Computed values

At the GGA-PBE level, a (11-20)-oriented surface of rhombohedral PdFe (R-3m) (5.4 Å thick film) (remark: doubtful: differences from other cells or methods may come from unequal k-meshes, smearings or other settings) shows a largest spin moment on one atom of 3.007 μB. According to GGA-PBEsol, AuBe5-type ZrNi5 (F-43m) has a largest spin moment on one atom of 0.203 μB. At the PBEsol+U level, Rb2KCrF6 (Fm-3m) shows a largest spin moment on one atom of 2.462 μB. According to LDA, Li3CrO4 (Pmn21) has a largest spin moment on one atom of 0.728 μB. At the GGA-PBE level, PbFCl-type PrOCl (P4/nmm) shows a largest spin moment on one atom of 1.909 μB. According to GGA-PBEsol, the neutral point defect v<sub>Cu</sub> (4-fold site) in monoclinic AlIn<sub>2</sub>Cu<sub>3</sub>O<sub>6</sub> (C2/m) (supercell of 36 atoms) has a largest spin moment on one atom of 0.140 μB. At the HSE level, an atomically thin sheet of monoclinic CrVP<sub>2</sub>Se<sub>8</sub> (C2) (2 ML) shows a largest spin moment on one atom of 3.231 μB. According to PBE+D3(BJ), Se substituting for I (site 1 of 2) in 4H-CdI2 (P63mc) (1 in 16) has a largest spin moment on one atom of 0.264 μB. At the LDA level, the point defect O<sub>N</sub> (site 2 of 4) in trigonal MoTiN<sub>2</sub> (P3m1) (doped with 25% oxygen) shows a largest spin moment on one atom of 0.000 μB. According to rev-vdW-DF2, an atomically thin sheet of beta-H<sub>2</sub>NiO<sub>2</sub> (4 ML) has a largest spin moment on one atom of 1.587 μB. According to LDA, a (100)-oriented surface of tetragonal MnLiPO<sub>4</sub> (I-4) (12.1 Å thick film) has a largest spin moment on one atom of 4.560 μB. At the HSE level, a sheet of CdMnCl4 (P2/m) (1 layer) shows a largest spin moment on one atom of 4.579 μB. At the GGA-PBE level, monoclinic GaFeLuO<sub>4</sub> (Cm) shows a largest spin moment on one atom of 3.565 μB. At the GGA-PBE level, the neutral point defect v<sub>B</sub> in τ-Ni<sub>23</sub>B<sub>6</sub> (supercell of 29 atoms) shows a largest spin moment on one atom of 0.507 μB. At the GGA-PBE level, the point defect N<sub>O</sub> (site 1 of 4) in orthorhombic TaLaO<sub>4</sub> (doped with 6.25% nitrogen) (remark: doubtful) shows a largest spin moment on one atom of 0.484 μB. At the LDA level, Sn3Si15Ge17Sb (R3m) (remark: doubtful) shows a largest spin moment on one atom of 0.000 μB. According to PBE0, a neutral Hg vacancy in CdHgAsI (R3m) (28-atom cell) has a largest spin moment on one atom of 0.535 μB. According to rSCAN, cubic ReCs<sub>2</sub>Cl<sub>6</sub> (Fm-3m) has a largest spin moment on one atom of 2.435 μB. According to LDA+U, KCrS2 (R-3m) has a largest spin moment on one atom of 3.190 μB. In the lab, it shows an ordered moment of 3.04 μB (for Cr, by neutron scattering). According to GGA-PBEsol, rhombohedral Ru<sub>2</sub>BiTiO<sub>6</sub> (R3) has a largest spin moment on one atom of 0.465 μB. At the GGA-PBEsol level, trigonal Al<sub>2</sub>GaEuAs (P3m1) shows a largest spin moment on one atom of 6.666 μB. According to GGA-PBE, rhombohedral NiO (R-3m) has a largest spin moment on one atom of 1.350 μB. When it is measured, the ordered moment is 2 μB (rhombohedral, for Ni, neutron diffraction). At the GGA-PBE level, EuAg4Au (Cmmm) shows a largest spin moment on one atom of 6.780 μB. At the GGA-PBEsol level, rutile MnF2 (P42/mnm) shows a largest spin moment on one atom of 4.516 μB. In experiments on it, the ordered moment is 5 μB (rutile, for Mn).